First-principles data

| crystal | symmetry | system | theory | remark | result | measured |
|---|---|---|---|---|---|---|
| tetragonal magnesium cadmium selenide (MgCd4Se5) | I-4 | (100)-oriented surface, 19.1 Å thin film | BEEF-vdW | - | VBM depth below vacuum 5.78 eV | - |
| triclinic potassium indium gallium sulfide (K4In3GaS8) | P1 | - | r2SCAN | - | me* 0.36 mₑ | - |
| wurtzite ZnS | P63mc | - | HSE06 | - | calculated largest gap near EF 3.539 eV; calculated energy of the lowest unoccupied state relative to the highest occupied state 3.539 eV | band gap 3.91 eV (2H, 2 K, gap at Gamma) |
| KScO2 | P63/mmc | - | PBEsol | - | calculated band gap 3.73 eV | - |
| rhombohedral SrNi2As2O8 | R-3 | - | GAM | - | largest atomic spin magnetic moment 1.548 μ_B | - |
| tetragonal zinc arsenide (ZnAs2) | I4122 | neutral As vacancy, 24-atom supercell, As-rich conditions | WC | - | defect formation enthalpy ΔHf 1.72 eV | - |
| tetragonal calcium nickel gold nitride (Ca2NiAuN) | P4/mmm | neutral N vacancy, 30-atom cell, chemical potentials of the pure elements | PET-OMat-S (machine-learned potential) | - | defect formation enthalpy ΔHf 2.52 eV | - |
| orthorhombic Fe-Pt-Ni compound Fe5Pt4Ni7 | Pmmm | Al substitutional on Fe (site 2 of 3), 20% Al-doped | r2SCAN | - | mean density of states in a window of roughly ±0.4 eV centred on EF 0.579 states/eV per atom; DOS spin polarization near EF -58.17 %; total magnetic moment per cell 19.26 μ_B; largest atomic spin magnetic moment 3.377 μ_B | - |
| monoclinic Ca-Cu compound Ca4Cu | Cc | - | HSE06 | - | mean density of states in a window of roughly ±0.4 eV centred on EF 0.744 states/eV per atom | - |
| enargite Cu3AsS4 | - | I substitutional on S (site 2 of 3), 1 in every 16 substituted | PBEsol+D3 | doubtful: it includes the strain energy of another functional's geometry | ΔE_sub 0.80 eV | - |
| orthorhombic zirconium tin nitride (Zr3SnN) | Cmcm | (100)-oriented surface, 6.9 Å thin film | PBEsol | - | E_surf 2.08 J/m² | - |
| orthorhombic La-Pt-Ni-Pd compound LaPtNi3Pd | Imma | - | r2SCAN+rVV10 | - | formation energy from the elements -0.46 eV atom⁻¹ | - |
| tetragonal HfGeS | P4/nmm | Al substitutional on Ge, 1 in every 8 substituted | HSE06 | - | ΔE_sub 0.00 eV | - |
| tetragonal sodium lithium silver iodide (NaLi2AgI4) | I-42m | - | PBEsol | - | lowest zone-center optical phonon frequency (negative if imaginary) 32.69 1/cm | - |
| tetragonal Ca-Mg compound Ca4Mg | I4/m | (110)-oriented surface, 20.3 Å thin film | r2SCAN | - | mean density of states in a window of roughly ±0.2 eV centred on EF 1.194 states/eV per atom | - |
| ZrMo2O8 | P-3m1 | Au substituting for Mo, 16.7% Au | r2SCAN+D3(BJ) | - | cell length a 5.818 Å; c lattice constant 6.077 Å; ⟨d⟩ from the doped site to its 4 NNs 1.878 Å; per-atom volume change ΔV/V0 3.463 % | - |
| triclinic vanadium niobium oxide (VNb4O12) | P1 | neutral F at an interstitial site, 34-atom simulation cell | HSE06 | doubtful | calculated largest gap near EF 2.423 eV | - |
| trigonal MnS2O6F2 | P-3 | neutral antisite Mn on the S sublattice, 33-atom cell, chemical potentials of the pure elements | r2SCAN+rVV10 | doubtful | defect formation enthalpy ΔHf 0.60 eV | - |
| orthorhombic Ta-Co compound TaCo5 | Cmmm | (100)-oriented surface, 7.1 Å thin film | HSE06 | - | work function 4.37 eV | - |
| triclinic magnesium cadmium zinc telluride (Mg2CdZn2Te5) | P1 | - | HSE06 | - | calculated largest gap near EF 2.173 eV; calculated energy of the lowest unoccupied state relative to the highest occupied state 2.173 eV | - |
| tetragonal Mg-Sc-Rh compound Mg3Sc4Rh | P4/mmm | (110)-oriented surface, 4.6 Å thin film | PBEsol | doubtful | net magnetization 0.00 μB/atom | - |
| Pt-Ag compound PtAg3 | - | (11-20) slab, ≈8-Å-thick layer, film plane {110} in the underlying cubic frame | MS1 | doubtful | mean density of states in a window of roughly ±0.2 eV centred on EF 0.390 states/eV per atom | - |
| rhombohedral Zn-Al compound Zn13Al2 | R-3m | neutral Zn vacancy (6-fold site), 30-atom simulation cell | HSE06 | - | mean density of states in a window of roughly ±0.4 eV centred on EF 0.308 states/eV per atom | - |
| kesterite-type Cu2ZnGeS4 | - | Sn substitutional on Zn, 1 in every 5 substituted | HSE06 | - | calculated largest gap near EF 1.337 eV; calculated energy of the lowest unoccupied state relative to the highest occupied state 1.337 eV | undoped Cu2ZnGeS4 (I-4): band gap 2.25 eV (single crystal, spectroscopic ellipsometry at room temperature) |
| tetragonal Zr-V-Ni-Ga compound ZrVNi4Ga2 | P4/mmm | - | PBEsol | - | cell volume per atom 12.8 A^3/atom | - |
| MgTi2FeIr2Ga2 | P-4m2 | neutral Fe-on-Mg antisite, 32-atom cell | r2SCAN | - | mean radial shift ⟨Δr⟩ of the defect's first neighbours (negative if inward) -0.045 Å; maximum change in position of a host atom 0.096 Å | - |
| chalcopyrite AgAlTe2 | - | vanadium substitutional on Al, 1 in every 8 substituted | PBEsol | - | total magnetic moment per cell 2 μ_B; largest atomic spin magnetic moment 1.946 μ_B | - |
| tetragonal strontium telluride (SrTe3) | P-421m | (100)-oriented surface, 15.5 Å thin film | HSE06 | - | VBM depth below vacuum 5.43 eV | - |
| tetragonal Co-Sn compound Co8Sn | I4/mmm | - | MACE-MPA-0 (machine-learned potential) | - | polycrystalline shear modulus in the Voigt-Reuss-Hill approximation 84.04 GPa; modulus of elasticity (Hill average) 216.1 GPa; elastic tensor component C11 286.4 GPa; elastic tensor component C12 96.54 GPa; elastic tensor component C13 125.3 GPa; elastic tensor component C33 245.5 GPa | - |
| K2TiWN4 | I-4 | neutral Ti vacancy, 40-atom cell, from the pure elements | PET-OMat-S (machine-learned potential) | - | defect formation enthalpy ΔHf 10.93 eV | - |
| cubic gadolinium copper antimonide (Gd3Cu3Sb4) | I-43d | Si substitutional on Sb, 1 in every 16 substituted | r2SCAN | doubtful | total magnetic moment per cell 84.75 μ_B; largest atomic spin magnetic moment 7.071 μ_B | - |
| tetragonal Pd-Ni compound Pd5Ni2 | I4/mmm | - | PBEsol | - | cell length a 2.696 Å; c lattice constant 25.87 Å | - |